Calculations on Cd3ZnTe4 (R3m) with LMBJ yield a hole conductivity effective mass (directional harmonic mean) of 0.323 m₀.
Calculations on CdMgO6Zn4 (#156) with DFT-PBEsol yield an average volume per atom of 12.5 A^3/atom.
With PET-OMAD-S (machine-learned potential), we obtain for Mg2Zn2CdSe4Te (Cm) (R3m order with 20% unlike pairs) an average volume per atom of 26.2 A^3/atom.
With TASK, we obtain for LiRuO3 (P21/m) a calculated E_gap of 0.00 eV.
Calculations on C10H10Cl2HgN6O2 (#2) with DD-RSH-CAM yield a calculated E_gap of 6.08 eV.
Calculations on Cu3Mo4 (#69) (using the Mo4Ag3 cell parameters) with BEEF-vdW yield a mean density of states in a window of roughly ±0.2 eV centred on EF of 0.822 states/eV per atom.
With MACE-MPA-0 (machine-learned potential), we obtain for CNTa2 (#156) an average volume per atom of 13.0 A^3/atom.
With hybrid DFT (HSE06), we obtain for TiRhP (Pnma) a ΔEf of -1.39 eV per atom.
Calculations on HgV (#11) (using the VAu cell parameters) with DFT (r2SCAN) yield a net spin moment of 0.17 μ_B/atom.
With DFT (r2SCAN), we obtain for Cd2HgS4Zn (#6) (Pm configuration, 46% heteroatomic pairs) a unit-cell parameter a of 6.685 Å, a lattice parameter b of 4.060 Å, a c of 7.077 Å, a crystal density of 5.351 g/cm³ and a nearest-neighbor distance averaged over all atoms of 2.442 Å.
Calculations on CoCuPt4Ru2 (#21) with DFT-PBEsol (remark: doubtful) yield a largest atomic spin magnetic moment of 1.467 Bohr magnetons.
With DFT (r2SCAN), we obtain for CoHf4Zr (#123) a mean density of states in a window of roughly ±0.2 eV centred on EF of 1.036 states/eV per atom.
With DFT (LDA), we obtain for MoW6 (C2/m) an average volume per atom of 15.4 A^3/atom.
With DFT-PBEsol, we obtain for BaGa2Se2Te2 (#66) (remark: doubtful) a mean electronic dielectric constant ε∞ of 7.708 and a zero-frequency electronic refractive index (directional average) of 2.776.
Calculations on In5PAs4 (Imm2) with DFT (r2SCAN) yield a crystal density of 5.380 g/cm³, a nearest-neighbor distance averaged over all atoms of 2.611 Å, a unit-cell parameter a of 4.293 Å, a lattice parameter b of 21.46 Å, a c of 6.063 Å and a mean distance d_avg of the 4 nearest atoms from the In site of 2.628 Å.
With DFT (LDA), we obtain for AgAu3La4 (#25) (remark: doubtful: it includes the strain energy of another functional's geometry) a ΔEf of -0.64 eV per atom.
With DFT (r2SCAN), we obtain for AsO4Sn (#119) a crystal density of 5.552 g/cm³, a nearest-neighbor distance averaged over all atoms of 1.995 Å, a unit-cell parameter a of 3.941 Å, a c of 9.923 Å and a mean distance d_avg of the 6 nearest atoms from the As site of 1.995 Å.
With MACE-MPA-0 (machine-learned potential), we obtain for AgAlCuNi (#47) a ΔEf of -0.14 eV per atom.
Calculations on Mg2VO3 (P-3m1) with DFT (LDA) yield a mean density of states in a window of roughly ±0.2 eV centred on EF of 0.287 states/eV per atom.
With rSCAN, we obtain for Al2O7Si2 (#227) a CBM effective mass of 0.39 m₀.
With DFT-PBEsol, we obtain for Cd4O5Sn (#139) a ΔEf of -1.05 eV per atom.
Calculations on Ti3Cr2C2N3 (I4mm) with PET-OMat-S (machine-learned potential) yield an average volume per atom of 9.5 A^3/atom.
With mBEEF, we obtain for Al5Co2Ni2Pt (#107) (remark: doubtful: it includes the strain energy of another functional's geometry) a ΔEf of -0.82 eV per atom.
Calculations on rhombohedral perovskite CuLaO3 with DFT-PBEsol yield an average volume per atom of 11.3 A^3/atom. In the lab, it shows a volume of 11.54 Å³/atom (diffraction).
With AM05, we obtain for La3RhS2 (#139) (remark: doubtful: it includes the strain energy of another functional's geometry) a ΔEf of -1.55 eV per atom.
Calculations on WRu3CoSi5 (P4mm) with vdW-DF-cx yield a mean density of states in a window of roughly ±0.2 eV centred on EF of 0.479 states/eV per atom.
Calculations on CsLaOTe (R3m) with DFT-PBEsol (remark: without LO-TO splitting) yield a highest phonon wavenumber at q = 0 (without LO–TO splitting) of 272 cm⁻¹.
With MACE-MPA-0 (machine-learned potential), we obtain for Ba3Se4Zn (#167) a ΔEf of -1.69 eV per atom.
Calculations on Fe3Sn2 (#166) with DFT (r2SCAN) yield a net spin moment of 1.38 μ_B/atom. When it is measured, the net moment is 1.26 μB/atom (roughly, at 5 K, by magnetometry, on a single crystal).
With DFT (r2SCAN), we obtain for InGaAlP3 (P3m1) a hole conductivity effective mass (directional harmonic mean) of 0.285 m₀.
Calculations on K2MnO8PbV2 (#164) (using the K2BaMnV2O8 cell parameters) with hybrid DFT (HSE06) yield a calculated E_gap of 4.05 eV.
With hybrid DFT (HSE06), we obtain for Cl5MnSc (#15) (udud magnetic order) (remark: doubtful: the step to a band edge, which was taken from another method's bands, may not hold here) a calculated E_gap of 4.50 eV.